Computed values

compound	symmetry	system	theory	remark	result	expt.
RbPbBiF$_{6}$ (rubidium lead bismuth fluoride)	I4mm	-	HSEsol	-	total magnetic moment per atom 0.00 μB/atom	-
NiPd$_{2}$S$_{6}$ (nickel palladium sulfide)	P2$_{1}$/c	-	r²SCAN+rVV10	-	atomic volume 18.4 A^3/atom	-
LaRhIn$_{5}$ intermetallic	P4/mmm	-	PBE	-	atomic volume 24.8 A^3/atom	-
2H-strontium nickelate	-	-	PBE	-	total magnetic moment per atom 0.00 μB/atom	-
scheelite-type silver perrhenate	-	-	GW (G0W0 from r²SCAN)	-	calculated VBM–CBM gap 4.12 eV	-
Li$_{9}$Mg$_{7}$N$_{8}$ (lithium magnesium nitride)	F$\bar{4}$3m	-	r2SCAN	the magnetic order is undecided	largest site-resolved magnetic moment 0.15 Bohr magnetons; spontaneous magnetization 0.04 T; abs((N_↑ − N_↓)/(N_↑ + N_↓)) at E$_{F}$ 60 %; ferromagnetic stabilization energy relative to the lowest competing magnetic order 3.7 meV per magnetic atom	-
KLaMnO$_{6}$W	P2$_{1}$/m	-	r²SCAN+rVV10	-	heat of formation -2.76 eV atom⁻¹	-
RbCuO (rubidium copper oxide)	I4/mmm	-	r2SCAN	-	calculated VBM–CBM gap 1.49 eV	-
AgCuI$_{2}$ (silver copper iodide)	P$\bar{4}$2m	-	HSE06	-	calculated smallest valence-to-conduction band separation at the same k-point 2.59 eV	-
RbScF$_{4}$ (rubidium scandium fluoride)	P4/mbm	-	r²SCAN+rVV10	-	calculated VBM–CBM gap 6.90 eV	-
LaNi2Zn	R-3m	-	PBE	-	bulk elastic modulus 97 GPa	-
AsBaCsP$_{6}$	P2$_{1}$/m	-	HSE06	-	calculated smallest valence-to-conduction band separation at the same k-point 2.25 eV	-
Cs$_{3}$CrF$_{5}$ (cesium chromium fluoride)	P4/mmm	-	r²SCAN+U	-	total magnetic moment per atom 0.00 μB/atom	-
HfNbC$_{2}$ (hafnium niobium carbide)	R$\bar{3}$m	(10$\bar{1}$4)-oriented surface	r2SCAN	-	γ$_{surf}$ 1.67 J m-2	-
Na$_{2}$CdF$_{4}$ (sodium cadmium fluoride)	P2$_{1}$/c	-	r2SCAN	-	calculated VBM–CBM gap 4.66 eV	-
matlockite-type lanthanum oxychloride	-	-	r²SCAN+D4	-	atomic volume 19.4 A^3/atom	volume = 19.47 Å³/atom (293 K, diffraction)
SrTa2O6	P-31m	-	r2SCAN	-	density 6.98 g/cm3; energy above the convex hull of competing phases 36 meV/atom; E$_{coh}$ per atom 7.12 eV atom⁻¹	-
LiOH	P1	-	r²SCAN+rVV10	-	atomic volume 7.6 A^3/atom	LiOH (P4/nmm): volume = 9.08 Å³/atom (diffraction)
CoNiAs (cobalt nickel arsenide)	F$\bar{4}$3m	-	r2SCAN	-	total magnetic moment per atom 0.00 μB/atom	-
CCe$_{3}$Ge	Pm$\bar{3}$m	-	r2SCAN	-	density 7.09 g/cm3; energy above the convex hull of competing phases 38 meV/atom; E$_{coh}$ per atom 5.20 eV atom⁻¹; N(E$_{F}$) 0.62 per eV per atom	-
CoPS (cobalt phosphosulfide)	Pmn2$_{1}$	-	r²SCAN+rVV10	-	heat of formation -0.64 eV atom⁻¹	-
PtTl$_{2}$ intermetallic	I4/mcm	-	r2SCAN	-	heat of formation -0.10 eV atom⁻¹	-
MoCo$_{2}$ZnAl$_{4}$ intermetallic	I4/mmm	-	r2SCAN	-	heat of formation -0.40 eV atom⁻¹	-
AsOF3	Imm2	-	r²SCAN+D4	-	atomic volume 14.6 A^3/atom	-
KInTe$_{2}$ (potassium indium telluride)	I$\bar{4}$m2	-	r²SCAN+rVV10	-	total magnetic moment per atom 0.00 μB/atom	-
NaBF$_{4}$ (sodium fluoroborate)	I$\bar{4}$	-	HSE06	-	calculated smallest valence-to-conduction band separation at the same k-point 9.36 eV	-
NaNiF$_{4}$ (sodium nickel fluoride)	Cmc2$_{1}$	-	r2SCAN	the magnetic order is undecided	largest site-resolved magnetic moment 0.95 Bohr magnetons; spontaneous magnetization 0.16 T; abs((N_↑ − N_↓)/(N_↑ + N_↓)) at E$_{F}$ 100 %; ferromagnetic stabilization energy relative to the lowest competing magnetic order 0.0 meV per magnetic atom	-
CGe$_{3}$Mo$_{5}$	P6$_{3}$/mcm	-	r2SCAN	-	density 9.34 g/cm3; energy above the convex hull of competing phases 78 meV/atom; E$_{coh}$ per atom 5.34 eV atom⁻¹; N(E$_{F}$) 0.65 per eV per atom	-
LiNd$_{3}$NiO$_{8}$Yb	Amm2	-	a learned potential, on a structure that the potential relaxed and DFT didn't	-	volume of the MLFF-optimized structure without DFT optimization 12.54 A^3/atom; MLIP formation energy (MLIP-relaxed structure, no DFT relaxation) -3.095 eV atom⁻¹; energy relative to competing phases from a machine-learning potential, on a geometry optimized with the potential but not with DFT 27 meV/atom	-
Na$_{3}$AgS$_{2}$ (sodium silver sulfide)	Ibam	-	PBE	-	density 2.81 g/cm3; energy above the convex hull of competing phases -42 meV/atom; E$_{coh}$ per atom 2.87 eV atom⁻¹	-
Li$_{2}$VO$_{3}$ (lithium vanadium oxide)	C2/m	-	r2SCAN	-	total magnetic moment per atom 0.00 μB/atom	-
orthorhombic barium chloride	Pnma	-	r2SCAN	-	heat of formation -2.95 eV atom⁻¹	formation enthalpy = -858.6 kJ/mol